Within PET-OMat-S (machine-learned potential), Mg₂ScGe (P4/mmm, no. 123) is found to have a G_VRH of 43.66 GPa, an E_VRH of 105.0 GPa, an elastic stiffness c11 of 111.5 GPa, an elastic stiffness c12 of 43.89 GPa, an elastic stiffness c13 of 29.39 GPa and an elastic stiffness c33 of 102.9 GPa.
SrMgAu₂Si₂ (P3̄m1, no. 164) was studied in PET-OMat-S (machine-learned potential), where its G_VRH equals 32.56 GPa, its E_VRH equals 84.64 GPa, its elastic stiffness c11 equals 147.0 GPa, its elastic stiffness c12 equals 58.12 GPa, its elastic stiffness c13 equals 42.72 GPa and its elastic stiffness c33 equals 83.60 GPa.
Within r2SCAN, SrW₂O₆ (C2/m, no. 12) ((001) in-plane biaxial strain of -1%) is found to have a lowest ω_opt(Γ) (< 0 if imaginary) of 109.3 cm⁻¹.
Within vdW-DF3-opt2, ordered In₀.₅Ga₀.₅As (Cm, no. 8) is found to have a computed VBM–CBM gap of 0.00 eV. Experiment gives In0.5Ga0.5As (alloy, F-43m) a band gap of 0.72 eV (polycrystal, 300 K, direct, n = 5e16 to 2.5e18 cm-3, photoconductivity).
RbBiIn2I6 (R3) was studied in HISS, where its mean atomic volume equals 49.4 Å^3/atom.
MgAl₂Se₄ (P4̄2m, no. 111) was studied in r2SCAN-L, where its average electron effective mass equals 0.24 m_0.
Within HSE06, CaAgAl₄ (F4̄3m, no. 216) (remark: doubtful: it includes the strain energy of another functional's geometry) is found to have a formation enthalpy of -0.03 eV/atom.
MgZn₂Te₃ (P3̄m1, no. 164) was studied in HSE06, where its computed VBM–CBM gap equals 0.00 eV.
Within r2SCAN+rVV10+SOC, ordered In₀.₈Al₀.₂As (R3m, no. 160) is found to have a formation enthalpy of -0.39 eV/atom.
hafnium digermanide (Cmcm, no. 63) (under biaxial strain of -4.5% in the (010) plane, other dimensions fixed) was studied in vdW-DF3-opt1, where its DOS within ~0.2 eV of EF equals 0.281 states/eV per atom, its strain-induced change in total energy equals 81.67 meV atom⁻¹ and its mean biaxial stress (tension positive) equals -17.95 GPa.
Cs₂AuCdI (P4/nmm, no. 129) (P = 8 GPa) was studied in r2SCAN (remark: without LO-TO splitting), where its maximum zone-center phonon frequency (no LO-TO splitting) equals 138 cm⁻¹.
Ba₂C₂Te (C2/m, no. 12) was studied in rev-vdW-DF2, where its formation enthalpy equals -0.74 eV/atom.
HfNb2Mo3 (Cmmm) was studied in PET-OMat-S (machine-learned potential), where its formation enthalpy equals 0.01 eV/atom.
C49 HfSi2 (Cmcm) (at 4 GPa) was studied in AM05, where its DOS within ~0.2 eV of EF equals 0.212 states/eV per atom.
Within PBEsol, B3 beryllium sulphide (remark: without LO-TO splitting) is found to have a maximum zone-center phonon frequency (no LO-TO splitting) of 577 cm⁻¹.
Mg₃Co₄Si₄ (I4̄3m, no. 217) was studied in LDA, where its DOS within ~0.4 eV of EF equals 0.418 states/eV per atom.
Mg₂Sc₂Si₂O (I4/mmm, no. 139) was studied in r2SCAN-L, where its mean atomic volume equals 17.9 Å^3/atom.
Within PBEsol, ordered Cd₀.₇₅Hg₀.₂₅SbAs (R3m, no. 160) (under biaxial strain of +4.5% in the (0001) plane, other dimensions fixed) (remark: without LO-TO splitting) is found to have a maximum zone-center phonon frequency (no LO-TO splitting) of 160 cm⁻¹.
HfPdAuGa (F4̄3m, no. 216) was studied in HSE06 (remark: doubtful: it includes the strain energy of another functional's geometry), where its formation enthalpy equals -0.66 eV/atom.
SrCoO₆Br (P312, no. 149) was studied in PET-OMat-S (machine-learned potential), where its G_VRH equals 50.88 GPa, its E_VRH equals 131.4 GPa, its elastic stiffness c11 equals 222.4 GPa, its elastic stiffness c12 equals 89.24 GPa, its elastic stiffness c13 equals 53.11 GPa and its elastic stiffness c33 equals 142.1 GPa.
GeTa3C3Sn (Amm2) was studied in SCAN, where its DOS within ~0.2 eV of EF equals 0.365 states/eV per atom.
TlSiS₃ (P3̄1m, no. 162) ((0001) in-plane biaxial strain of +1%) was studied in rVV10, where its strain-induced change in total energy equals 1.480 meV atom⁻¹ and its mean biaxial stress (tension positive) equals 0.996 GPa.
CdZn2S3 (Cc) was studied in HSE06, where its computed VBM–CBM gap equals 2.83 eV.
Within TM, W₂P (I4/mcm, no. 140) is found to have a formation enthalpy of -0.13 eV/atom.
Lu₂RhNi₃ (R3̄m, no. 166) was studied in vdW-DF-cx, where its DOS within ~0.2 eV of EF equals 0.931 states/eV per atom.
SbBr3 (P-1) (at 3 GPa) was studied in rVV10, where its mean atomic volume equals 30.0 Å^3/atom. Experimentally, SbBr3 (P212121) at ambient pressure has a volume of 34.39 Å³/atom (diffraction).
Within HSE06, ZnPt2Si2 (C2/m) is found to have a computed VBM–CBM gap of 0.00 eV.
SrIr2Zn (R-3m) was studied in vdW-DF-cx (remark: without LO-TO splitting), where its maximum zone-center phonon frequency (no LO-TO splitting) equals 255 cm⁻¹.
Within HSE06, Ti₃C₂N (P3̄m1, no. 164) is found to have a DOS within ~0.2 eV of EF of 0.165 states/eV per atom, a G_VRH of 227.0 GPa, an E_VRH of 539.5 GPa, an elastic stiffness c11 of 595.1 GPa, an elastic stiffness c12 of 139.5 GPa and an elastic stiffness c13 of 132.0 GPa.
Within PBEsol+DMFT, ordered Be₂Zr₀.₅Ti₀.₅ (Immm, no. 71) is found to have a maximum long-time d-shell magnetic moment in the paramagnetic phase of 0.220 Bohr magnetons, a largest equal-time local magnetic moment of any d shell of 1.721 Bohr magnetons and a quasiparticle mass enhancement 1/Z of 1.104.
Pd₃O₈ (R3̄, no. 148) was studied in LDA, where its DOS within ~0.4 eV of EF equals 0.524 states/eV per atom.
CoSnCl₅F (P1, no. 1) (P = 0.5 GPa) was studied in HSE06, where its mean atomic volume equals 21.7 Å^3/atom.